Calculated properties

* Ca2MgSi2O7 (space group P-421m): r2SCAN meta-GGA incompressibility 99 GPa [experimental value: bulk modulus 99 GPa (powder, synchrotron X-ray diffraction below about 1.7 GPa)]
* VMnPt4Al2 (space group P4mm), +1.5% shear strain between [100] and [001]: HSE06 hybrid DFT electronic DOS in a window of about ±0.4 eV centered on the Fermi energy 0.236 states/eV per atom, largest on-site spin moment 4.242 Bohr magnetons
* NbLi7 (space group Fm-3m): r2SCAN meta-GGA atomic volume 18.7 Å3/atom
* tetragonal NaAgGa2Se4 (space group I-42m): r2SCAN meta-GGA atomic volume 25.6 Å3/atom
* monoclinic C10H4Br2N4S4 (space group P21/c): HSE06+D3(BJ) computed direct gap Eg,dir 1.832 eV
* rhombohedral HgGaSbSe (space group R3m): HSE06 hybrid DFT computed direct gap Eg,dir 0.250 eV
* orthorhombic perovskite MgGeO3: LAK (remark: doubtful: it includes the strain energy of another functional's geometry) formation energy from the elements -2.29 eV per atom [experimental value: MgGeO3 (phase not stated): formation enthalpy -1208.3 kJ/mol (298 K)]
* MgV2O2F8 (space group C2/m), +1% biaxial strain in the (001) plane: HSE06+D3 atomic volume 14.5 Å3/atom
* triclinic Cd2Hg4Se3S3 (space group P1): r2SCAN meta-GGA (remark: doubtful) formation energy from the elements -0.39 eV per atom
* trigonal K2NiCoH6 (space group P-3m1): DFT (PBEsol) (remark: without LO-TO splitting) ω_max(Γ) 1561 1/cm
* SnZnO2 (space group P21/m), at 5 GPa: HSE06@PBE (remark: doubtful) computed direct gap Eg,dir 1.869 eV
* tetragonal ZnZrO3 (space group I4/mcm): MACE-MPA-0 (machine-learned potential) wavenumber of the lowest-lying optical phonon at the Brillouin zone centre (negative if imaginary) -283.4 1/cm